Computed values

- lanthanum manganese germanide LaMnGe (space group P4/nmm), [001] axis strained uniaxially by -1%: DFT (r2SCAN) (remark: doubtful: it relaxed to a cell whose proportions differ from the given one's by over 8%) electronic density of states near the Fermi level (within about 0.2 eV) 0.456 states/eV per atom, spin polarisation in the vicinity of the Fermi level -52.70 %, maximum local spin moment 4.024 μ_B, orbital moment of the most magnetic element 0.006 μ_B, strain energy 0.353 meV per atom, uniaxial stress (+ tensile, − compressive) -0.564 GPa [lab value: unstrained LaMnGe (P4/nmm): ordered moment = 3.58 μB (for Mn, 2 K, neutron powder diffraction)]
- ordered W0.5Mo0.5Ru (space group P4/mmm): DFT (PBEsol) ΔE_f 0.06 eV/atom
- Al-Cd compound Al5Cd (space group Pmma): DFT (r2SCAN) electronic density of states near the Fermi level (within about 0.4 eV) 0.355 states/eV per atom
- Ba3CoTa2O9 (space group P-3m1): DFT (r2SCAN) magnetic moment per atom 0.20 μB per atom [lab value: saturation moment per atom = 0.1033 μB (hexagonal (trigonal) triple perovskite, powder, 2.1 K, magnetisation isotherm)]
- SbGaO2Se (space group P4mm), ε_biax = +1.5% in the (001) plane, all other strains zero: r2SCAN0 calculated lowest direct band-gap energy E_dir 3.366 eV, median optical transition energy E_med 6.557 eV
- ordered As2Te1.5S1.5 (space group Cm), +2.4% equibiaxial strain in (001): HSE06+D3 unit-cell edge length a 14.21 Å, lattice parameter b 3.860 Å, unit cell dimension c 9.606 Å, density 4.936 g/cm³, mean nearest-neighbour (NN) spacing 2.448 Å, d_min(Te–first shell) 2.663 Å
- thallium lithium iridium chloride TlLiIrCl6 (space group P312): DFT-LDA electronic density of states near the Fermi level (within about 0.2 eV) 0.664 states/eV per atom
- tantalum niobium tungsten selenide Ta2NbWSe8 (space group Pmm2): hybrid DFT (HSE06) (remark: doubtful: it includes the strain energy of another functional's geometry) ΔE_f -0.86 eV/atom
- titanium vanadium carbide Ti3V3C4 (space group P3m1): mBEEF (remark: doubtful: it includes the strain energy of another functional's geometry) ΔE_f -0.56 eV/atom
- ordered FeIr2Ga0.5Al0.5 (space group P4/mmm): DFT (PBEsol) (remark: doubtful) MCA energy (positive for easy-axis anisotropy) -0.017 meV per atom, K_u -0.199 MJ/m³
- iridium cobalt palladium silicide Ir2CoPdSi2 (space group P3m1), ε_biax = -3% in the (0001) plane, all other strains zero: optB88-vdW electronic density of states near the Fermi level (within about 0.4 eV) 0.612 states/eV per atom, spin polarisation in the vicinity of the Fermi level -22.01 %, maximum local spin moment 0.902 μ_B
- Sc2FeGe4Sn2 (space group I4/mmm): hybrid DFT (HSE06) electronic density of states near the Fermi level (within about 0.2 eV) 0.237 states/eV per atom
- CsNiO2 (space group Cmcm), spins ferromagnetic: WC magnetic moment per atom 0.25 μB per atom
- Cr-Pd compound CrPd8 (space group I4/mmm), ferromagnetic order: DFT (PBEsol) electronic density of states near the Fermi level (within about 0.4 eV) 1.364 states/eV per atom, spin polarisation in the vicinity of the Fermi level 33.52 %, Voigt–Reuss–Hill shear modulus 64.95 GPa, isotropic Young's modulus in the Voigt–Reuss–Hill (VRH) scheme 175.6 GPa, elastic tensor component C11 302.3 GPa, elastic tensor component C12 121.2 GPa
- Cs2GeClBr3 (space group Immm): rSCAN median optical transition energy E_med 5.818 eV
- manganese iodide MnI3 (space group P6_3/mcm), 90° spin spiral: DFT-LDA magnetic moment per atom 0.00 μB per atom